First-principles data

| crystal | space group | system | method | volume per atom [A^3/atom] | experiment |
|---|---|---|---|---|---|
| Rb$_2$AgTaS$_4$ | Fddd, #70 | - | DFT (PBE) | 31.6 | volume = 29.64 Å³/atom (diffraction) |
| La$_2$YZr$_2$Si$_4$ | P2$_1$/c, #14 | - | DFT (r2SCAN) | 22.7 | - |
| CrTcF$_6$ | R$\bar{3}$, #148 | - | r2SCAN+U | 12.4 | - |
| LuMn$_6$Ge$_6$ | P6/mmm, #191 | - | DFT (PBE) | 14.4 | volume = 14.75 Å³/atom (diffraction) |
| Sn3Se4 | Cmc21 | - | DFT (PBE) | 29.9 | - |
| Rb$_2$NbBr$_6$Cl | Fd$\bar{3}$m, #227 | spin polarization neglected | DFT (r2SCAN) | 36.5 | - |
| Ca$_4$Mg$_4$Co$_3$H$_{19}$ | R3, #146 | - | DFT (r2SCAN) | 9.8 | - |
| LaPtBe | I4$_1$md, #109 | - | DFT (r2SCAN) | 20.5 | - |
| KBiSc2Se6 | Cm | - | HSE06+D3 | 25.8 | - |
| VSiB | Cmcm, #63 | - | DFT (r2SCAN) | 9.9 | - |
| LiCaZr2F11 | C2/m | - | DFT (r2SCAN) | 14.3 | - |
| barium ferrate | I4$_1$/amd, #141 | - | DFT (PBE) | 18.0 | BaFeO4 (Pnma): volume = 15.08 Å³/atom (diffraction) |
| NaBaSF | P4/nmm | - | DFT (r2SCAN) | 22.6 | - |
| LaCoN | Cmcm | - | DFT (r2SCAN) | 17.2 | - |
| NaZnP | P4/nmm, #129 | - | r2SCANh | 18.6 | - |
| RuSeS | Pmn21 | - | DFT (r2SCAN) | 16.9 | - |